Compound & Space group & System & measured & Method & Remark & Result \\
\hline
trigonal magnesium cadmium zinc sulfide (Mg$_{2}$CdZnS$_{4}$) & No. 156 & - & - & r²SCAN & - & volume 22.5 Å³/atom \\
SrCdGe2As4 & P1 & - & - & PBEsol & - & computed band gap E$_{g}$ 0.19 eV \\
monoclinic Rh-Ag-Cu compound Rh$_{6}$AgCu & No. 12 & - & - & r²SCAN & doubtful: it includes the strain energy of another functional's geometry & formation enthalpy 0.14 eV/atom \\
tetragonal cesium lithium tungsten oxide (CsLiWO$_{4}$) & No. 82 & - & - & LDA & - & computed band gap E$_{g}$ 4.69 eV \\
thoreaulite (Ta$_{2}$SnO$_{6}$) & - & uniaxial strain ∥ [010]: -1% & - & DD-r2SCANH & - & computed band gap E$_{g}$ 3.57 eV \\
orthorhombic titanium tungsten molybdenum sulfide (Ti$_{2}$WMoS$_{8}$) & No. 25 & - & - & rMS-RPBEl & doubtful & 589 nm extinction coefficient 0.693 \\
trigonal niobium platinum sulfide (NbPt$_{3}$S$_{8}$) & No. 164 & (0001) biaxial strain, ε$_{∥}$ = +3.6%, ε$_{⊥}$ = 0 & - & rev-vdW-DF2 & - & computed band gap E$_{g}$ 0.00 eV \\
Ge$_{2}$SeTe & - & two-dimensional crystal, biaxial strain ε$_{∥}$ = +0.75% & - & vdW-DF-cx & doubtful & IP 4.53 eV \\
trigonal Mg$_{2}$SiO$_{4}$ & No. 164 & biaxially strained by -1.6% in the (0001) plane & - & rMS-RPBEl & - & m$_{e}$* 0.41 mₑ \\
tetragonal Pt-Pd-Au compound PtPd$_{2}$Au & No. 123 & biaxially strained by +3% in the (001) plane & - & PET-OMat-S (machine-learned potential) & - & volume 16.1 Å³/atom \\
TiPdGe & Pnma & -0.5% uniaxial strain along [001] & unstrained TiPdGe (P-62m): volume 15.52 Å³/atom (293 K, diffraction) & r²SCAN & - & volume 15.5 Å³/atom \\
monoclinic silver cadmium chloride (Ag$_{2}$CdCl$_{4}$) & No. 12 & - & - & HSE06+BSE & - & 589 nm refractive index with excitonic contributions included 2.083 \\